At the r²SCAN level, GaAl2As2P (P3m1) shows a unit cell dimension a of 3.966 Å and a unit-cell edge length c of 9.706 Å. At the GGA-PBEsol level, a neutral vacancy on the N sublattice in willemite-II silicon nitride (I-43d) (N-rich case, periodic cell with 28 atoms) shows a formation energy E_f of 5.43 eV. At the SevenNet-0 (machine-learned potential) level, ordered AlP0.2As0.8 (I-4) shows a volume of 22.9 Å3/atom. According to PET-OMat-S (machine-learned potential), Fe2NiNO (I4mm) (remark: doubtful: it relaxed to a cell whose proportions differ from the given one's by over 8%) has a frequency of the lowest Γ-point optical mode (negative values denote imaginary frequencies) of 113.2 cm-1. According to GGA-PBEsol, Al2GaP2As (P3m1) has a calculated E_gap of 1.09 eV. At the PBE+D3(BJ) level, a sheet of Bi2Te3 (R-3m) (3 layers) shows an effective mass of electrons of 0.08 m_e. According to GGA-PBEsol, Mo2Cr2CN3 (P3m1) has a unit cell dimension a of 2.792 Å and a unit-cell edge length c of 10.65 Å. At the rev-vdW-DF2 level, a two-dimensional crystal of tin bismuth indium telluride SnBiInTe4 (R3m) (2 layers thick) (remark: doubtful) shows a conduction band minimum below the vacuum level of 4.72 eV. According to SevenNet-l3i5 (machine-learned potential), the (110) surface of rock-salt ZnO (Fm-3m) (7.7 Å film) has a γ_surf of 1.41 J/m2. According to GGA-PBEsol, the (11-20) surface of ZrWC2 (P-6m2) (4.6 Å film) has a γ_surf of 2.78 J/m2. As measured, Pd (Fm-3m) has a shear modulus of 44 GPa (ultrasonic pulse-echo overlap), a Young's modulus of 117 GPa (99.5% purity), a C11 of 222.13 GPa (single crystal, 293 K, ultrasonic), a C12 of 176 GPa (cubic, single crystal) and a C44 of 72 GPa (fcc, 300 K). According to GGA-PBE, face-centered cubic palladium has a G_Hill of 42.19 GPa, a Hill-averaged Young's modulus of 116.8 GPa, a C11 of 199.8 GPa, a C12 of 153.7 GPa, a C44 of 63.18 GPa and a max. Γ phonon freq. (computed cell) of 208.9 cm-1. At the GGA-PBEsol level, ordered NbWS0.5Se3.5 (Pm) (remark: doubtful: it includes the strain energy of another functional's geometry) shows an enthalpy of formation of -0.76 eV atom⁻¹. At the HSE06@PBE level, a two-dimensional crystal of ordered Sn0.5Ge0.5S0.5Se0.5 (Pmc2_1) (3 layers thick) shows a calculated minimum direct band gap of 1.649 eV. According to GGA-PBEsol, the (100) surface of TaWN2 (Imm2) (5.8 Å film) (remark: doubtful: it includes the strain energy of another functional's geometry) has a γ_surf of 2.85 J/m2. At the GGA-PBEsol level, a (100)-oriented surface of rutile chromium dioxide (P4_2/mnm) (t_film = 4.4 Å) shows a density of electronic states g(E) within roughly 0.2 eV on either side of the Fermi level of 0.345 states/eV per atom, a DOS spin polarization near E_F of 100 % and a largest atomic spin magnetic moment of 1.967 Bohr magnetons. According to LAK, a neutral Mg interstitial in Mg2Pb (P-3m1) (27-atom cell) has a density of electronic states g(E) within roughly 0.4 eV on either side of the Fermi level of 0.376 states/eV per atom. At the GGA-PBEsol level, a neutral vacancy on the As sublattice (site 2 of 6) in In2Al5PAs6 (P1) (28-atom host supercell) (remark: doubtful) shows a total magnetic moment per cell of 0.255 Bohr magnetons and a largest atomic spin magnetic moment of 0.021 Bohr magnetons. According to GGA-PBE, the (100) surface of SiGe (Iba2) (6.8 Å film, hydrogen-capped) has a conduction band minimum below the vacuum level of 3.71 eV. According to r²SCAN, the calcium palladium germanide Ca2Pd3Ge (R-3m) has a density of electronic states g(E) within roughly 0.4 eV on either side of the Fermi level of 0.334 states/eV per atom. According to LDA, a two-dimensional crystal of cadmium nickel bromide CdNi2Br6 (C2/m) (1 ML) has a largest atomic spin magnetic moment of 1.333 Bohr magnetons. At the r²SCAN level, a neutral Nb-on-Ti antisite in TiNb2Mo4 (Cm) (28-atom cell) shows a density of electronic states g(E) within roughly 0.4 eV on either side of the Fermi level of 0.764 states/eV per atom. According to PET-OMat-S (machine-learned potential), a (100)-oriented surface of RuPt intermetallic (Pmn2_1) (t_film = 8.2 Å) has a γ_surf of 2.47 J/m2. According to GGA-PBE, a two-dimensional crystal of ordered Mg0.5Zn0.5Sn3O4 (remark: doubtful) has a conduction band minimum below the vacuum level of 2.74 eV. According to r2SCAN+rVV10, a neutral W interstitial in ordered W0.5Mo0.5S1.25Se0.75 (P3m1) (48-atom host supercell) (remark: doubtful: the cells may differ in a second way, such as a distortion that only some of them made, so their differences needn't come from the stated change) has a calculated max. energy gap near E_F of 0.336 eV.